First-principles data

When K3ScF6 [C2/m] is calculated with DFT-PBEsol, the volume is 17.3 Å³/atom.
When MnFe2Ge [Fm-3m] is calculated with DFT-PBEsol, the volume is 11.1 Å³/atom.
When Zn3Ga5 [R-3m] is calculated with DFT-HSE06, the volume is 17.4 Å³/atom.
When GdP [Fm-3m] is calculated with DFT-PBEsol, the volume is 22.6 Å³/atom.
When ordered Ta0.75Nb0.25Ni [I4mm, no. 107] is calculated with MACE-MPA-0 (machine-learned potential), the volume is 14.5 Å³/atom.
We ran DFT-r2SCAN on Co8Ti3ZrSc4 [Pm-3m, no. 221] (remark: doubtful) and found that its volume is 14.8 Å³/atom.
We ran DFT-PBEsol on Al12Co [Im-3, no. 204] and found that its volume is 15.7 Å³/atom.
We ran DFT-HSE06 on RhAsS [P2_13, no. 198] and found that its volume is 16.0 Å³/atom.
When fluorite-type radium difluoride is calculated with r²SCAN+D3(BJ), the volume is 21.6 Å³/atom. Experimentally, it has a volume of 21.52 Å³/atom (diffraction).
When BaSrSnBiO6 [F-43m] is calculated with DFT-PBEsol, the volume is 15.0 Å³/atom.
When Ga2In2La3 [C2/m, no. 12] is calculated with PET-OMAD-S (machine-learned potential), the volume is 27.3 Å³/atom.
We ran DFT-r2SCAN on V2GaInO8 [P2, no. 3] and found that its volume is 10.4 Å³/atom.
We ran DFT-PBEsol on Au3CuV2 [Pm, no. 6] and found that its volume is 15.2 Å³/atom.
When PdCo4 [R-3m, no. 166] is calculated with DFT-r2SCAN, the volume is 11.8 Å³/atom.
When Si4CSn3 [Cm] is calculated with DFT-r2SCAN, the volume is 22.5 Å³/atom.
We ran MACE-MPA-0 (machine-learned potential) on ordered GeSe0.5Te0.5 [R3m, no. 160] and found that its volume is 25.8 Å³/atom.